PET-OMat-S (machine-learned potential) gives C1 N3 Nb1 W3 in P3m1 a formation energy of -0.40 eV per atom. Experiment gives LiCl (Fm-3m) a volume of 17.00 Å³/atom (diffraction). PBE+D3(BJ) gives LiCl in P63mc a cell volume per atom of 19.9 Å³ per atom.